Computed values

Li₂Ti₆O₁₃ [C2/m, no. 12]
functional: HSE06 hybrid DFT
calculated energy gap: 4.63 eV
observed: band gap = 3.52 eV (powder)